Simulation summary

HSE06 gives Zn3Hg4MgSe8 in P3m1 a calculated band gap of 0.83 eV.
PBEsol predicts that chalcopyrite AlCuSe2 (-1% uniaxial strain parallel to [001]) has a CBM effective mass of 0.11 m₀.
LDA predicts that CO2 in P42/mnm (at 0.5 GPa) has a CBM effective mass of 0.93 m₀.
RPA@r2SCAN predicts that GaS2 in P-1 has a formation energy of -0.69 eV atom⁻¹.
PBEsol gives Co2Al3 in I4/mmm an a-axis length of 2.929 angstrom, a length of lattice vector c of 14.11 angstrom, a theoretical density of 5.454 g/cc, a mean nearest-neighbour (NN) spacing of 2.433 angstrom, a distance from aluminum to the closest atom in its first coordination shell of 2.412 angstrom and a distance from Al to its farthest first-shell neighbor of 2.963 angstrom.
r2SCAN gives Ta2FeBa3O9 in P-3m1 (+3% (0001) biaxial strain) (remark: doubtful: the cells may be in different spin or electronic states, so their differences needn't come from the stated change) a distance from tantalum to the closest atom in its first coordination shell of 1.936 angstrom.
r2SCAN gives Ga4Hf5 in P6_3/mcm a formation energy of -0.50 eV atom⁻¹.
PBEsol gives U2NiZnSn2 in P-6m2 a magnetic moment per atom of 0.80 μ_B/atom.
r2SCAN predicts that PbZnO3 in R32 has a shear modulus (VRH average) of 46.77 GPa, an E_Hill of 127.3 GPa, a C11 of 248.4 GPa, a C12 of 142.4 GPa and a C13 of 101.9 GPa.
PBEsol gives Sr2SiH8 in C2/m a V/N of 12.7 A^3/atom.
MS0 gives SnCuPd2 in Pmma (remark: doubtful: it includes the strain energy of another functional's geometry) a formation energy of -0.39 eV atom⁻¹.
r2SCAN gives HfFe2In in P4/mmm (remark: doubtful; without LO-TO splitting) a highest phonon wavenumber at q = 0 (without LO–TO splitting) of 218 1/cm.
HSE06 gives Bi2Se3 in P31c (remark: doubtful) a m_h* (harmonic average over directions) of 0.491 m₀. Measurements on Bi2Se3 (R-3m) find a hole mass of 0.25 m_e (density-of-states, from transport).
PBEsol gives Ir5CoAl4 in P4/mmm (+1% biaxial strain in the (001) plane, other dimensions held) a near-Fermi-level density of states (DOS, window half-width ≈ 0.2 eV) of 0.545 states/eV per atom, a spin polarization near E_F of -58.53 %, a maximum local spin moment of 1.982 Bohr magnetons, a MAE (positive for easy axis) of 0.324 meV atom⁻¹, a magneto-crystalline anisotropy energy (MAE) per volume (positive values favour an easy axis) of 3.844 MJ/m³ and an orbital part of the moment on the most strongly magnetic element of 0.026 Bohr magnetons.
mBJ predicts that tetragonal WNiSr2O6 (+1% uniaxial strain parallel to [001]) has a magnetic moment per atom of 0.20 μ_B/atom.
PBEsol predicts that Pb3Ca in Pm-3m has a V/N of 28.8 A^3/atom. In experiments on it, the volume is 29.25 Å³/atom (diffraction).